First-principles data

beta-quartz silica
functional: PBE+D3(BJ)
volume: 13.8 Å^3/atom
lab value: volume 13.23 Å³/atom (diffraction)

Ge$_{4}$Si$_{3}$C (Cm, no. 8)
functional: PBEsol
D(E) averaged from about 0.2 eV below to about 0.2 eV above E$_{F}$: 0.136 states/eV per atom

Sn3SeTe2 (P-3m1)
functional: PBEsol
elastic constant C$_{44}$: 50.72 GPa
VRH Poisson's ratio: 0.244
speed of sound (longitudinal, polycrystalline): 3.733 km/s
S-wave velocity of the polycrystalline material: 2.172 km/s
Debye temperature (elastic): 232.4 K

lithium zirconium molybdenum oxide (Li$_{2}$ZrMoO$_{6}$) (R3, no. 146)
functional: PBEsol
remark: doubtful
effective mass of electrons: 1.38 mₑ

rock-salt niobium monocarbide (Fm$\bar{3}$m, no. 225)
functional: optB88-vdW
volume: 11.5 Å^3/atom
lab value: volume 11.16 Å³/atom (diffraction)

zirconium platinum silicide (ZrPtSi) (F$\bar{4}$3m, no. 216)
functional: PBE
incompressibility: 155 GPa

ordered Ge$_{0.25}$Si$_{0.75}$O$_{2}$ (C2, no. 5), +2% biaxial strain in the (100) plane, other dimensions held
functional: LDA
mean nearest-neighbour distance: 1.623 Å
shortest Si–neighbor distance in the first coordination shell: 1.609 Å
d$_{max}$ from Si to its first coordination shell: 1.619 Å

WVO4 (Cmmm)
functional: PET-OMat-S (machine-learned potential)
remark: doubtful: it relaxed to a cell whose proportions differ from the given one's by over 8%
volume: 11.5 Å^3/atom

TaSiC$_{2}$ (R3m, no. 160)
functional: PBE
D(E) averaged from about 0.2 eV below to about 0.2 eV above E$_{F}$: 0.387 states/eV per atom
average band velocity magnitude at E$_{F}$: 3.658 10⁵ m/s

SnSi$_{2}$CGe$_{2}$ (P3m1, no. 156)
functional: rev-vdW-DF2
lattice parameter a: 3.211 Å
lattice parameter c: 12.34 Å
theoretical density: 5.005 g cm⁻³
mean nearest-neighbour distance: 2.246 Å

K$_{2}$AgSbS$_{4}$ (Fddd, no. 70)
functional: PBE
directionally averaged hole effective mass (harmonic mean): 1.640 mₑ

α-titanium
functional: optB88-vdW
remark: without LO-TO splitting
highest optical phonon frequency at Γ: 188 1/cm

CuTe (P63mc)
functional: PBEsol
calculated bandgap energy: 0.00 eV

NbP (P-6m2)
functional: optB88-vdW
remark: without LO-TO splitting
highest optical phonon frequency at Γ: 356 1/cm
lab value: NbP (non-centrosymmetric body-centred tetragonal (NbAs type), I41md): highest zone-centre phonon 389.2 cm⁻¹ (single crystal, 300 K, polarized micro-Raman)

ordered ZnS$_{0.5}$Se$_{0.5}$ (Cm, no. 8)
functional: HSE06@PBE
calculated minimum direct band gap: 2.651 eV

sodium iron niobium oxide (NaFeNb$_{2}$O$_{6}$) (P4/mmm, no. 123)
functional: PBEsol
magnetic moment: 0.33 μB/atom

gold (Au) (Im$\bar{3}$m, no. 229)
functional: PET-MAD-S 1.6 (machine-learned potential)
volume: 17.8 Å^3/atom
lab value: Au (Fm-3m): volume 16.88 Å³/atom (293 K, diffraction)

silicon carbide (SiC) (P$\bar{6}$m2, no. 187)
functional: PBEsol
remark: doubtful: it includes the strain energy of another functional's geometry
structural energy difference relative to the R3m form: 1235 meV/atom

Ti$_{2}$Ni$_{2}$GeSi (P2$_{1}$/m, no. 11), -1% biaxial strain in the (010) plane
functional: PBEsol
volume: 13.0 Å^3/atom

cesium gold scandium chloride (Cs$_{2}$AuScCl$_{6}$) (P$\bar{3}$m1, no. 164)
functional: revTPSS
calculated bandgap energy: 2.29 eV

Mg5Zn3Se8 (R3m)
functional: PW91
ΔH$_{f}$: -0.95 eV/atom

Ru-Rh-Pt compound Ru$_{2}$RhPt (P3m1, no. 156), -3.6% uniaxial strain along [1-100]
functional: SevenNet-0 (machine-learned potential)
volume: 14.5 Å^3/atom

ScP2S4I (P4/mmm)
functional: r2SCAN
theoretical density: 3.082 g cm⁻³
mean nearest-neighbour distance: 2.416 Å
lattice parameter a: 4.461 Å
lattice parameter c: 9.803 Å
⟨d$_{NN}$⟩ (P site, 4-fold coordination): 2.318 Å

In3GaSe2S2 (R3m), -1.5% biaxial strain in the (0001) plane, other dimensions held
functional: LDA
directionally averaged hole effective mass (harmonic mean): 0.208 mₑ